Simulation summary

Within r2SCAN, La₂Zn₆Si₃ (space group #189) is found to have a V/N of 19 Å3/atom.
Within r²SCAN+rVV10, ordered Na₀.₅Li₂.₅P (space group #123) is found to have a V/N of 14 Å3/atom.
magnesium cyanamide (MgCN₂) (space group #122) was studied in r²SCAN+rVV10, where its V/N equals 8 Å3/atom.
Within r²SCAN+U, ordered CaLaTa₀.₅Nb₀.₅VO₆ (space group #7) is found to have a V/N of 12 Å3/atom.
α-ferric oxide (space group #167) was studied in r²SCAN+U, where its V/N equals 10 Å3/atom. In experiments on it, the volume is 10.06 Å³/atom (diffraction).
Within r2SCAN, AgNiCoO₄ (space group #13) is found to have a V/N of 12 Å3/atom.
hafnium tungstate (HfW₂O₈) (space group #15) was studied in r2SCAN, where its V/N equals 16 Å3/atom.
Within r2SCAN, Mg2SnBi4 (space group R3m) is found to have a V/N of 32 Å3/atom.
Cu2ZnTiS4 (space group I-42m) was studied in HSEsol, where its V/N equals 19 Å3/atom.
Within r2SCAN, Ba₅Pd₄S (space group #71) is found to have a V/N of 32 Å3/atom.
Ta₆Mo₂FeBe₃ (space group #164) was studied in r2SCAN, where its V/N equals 15 Å3/atom.
Within r2SCAN, Os₃IrSi₄ (space group #146) is found to have a V/N of 14 Å3/atom.
Within r²SCAN+U, Fe₅Ti₂WO₁₂ (space group #1) is found to have a V/N of 11 Å3/atom.
Within r2SCAN, RaTl (space group #63) is found to have a V/N of 45 Å3/atom.
Within r2SCAN, MgCuGa2 (space group P42/mnm) is found to have a V/N of 17 Å3/atom.
Within r2SCAN, Nd₂Cu₃Zn₃Ge₃ (space group #189) is found to have a V/N of 18 Å3/atom.